{"formula": "rock-salt thorium nitride", "lab value": "formation enthalpy = -93.5 kcal/mol, or -2.03 eV/atom (single crystal, 298 K)", "xc": "vdW-DF3-opt2", "E_form [eV per atom]": -1.76}
{"formula": "rock-salt rubidium iodide", "lab value": "RbI (Fm-3m): highest zone-centre phonon = 76 cm⁻¹ (film, far-infrared transmission)", "xc": "r²SCAN0", "remark": "without LO-TO splitting", "highest Γ-point phonon frequency [cm⁻¹]": 75}
{"formula": "Th3P4-type La3S4", "xc": "BEEF-vdW", "net spin moment [Bohr magnetons per atom]": 0.04}
{"formula": "beta-germanium monotelluride", "xc": "PBE0", "calculated lowest direct bandgap [eV]": 0.90}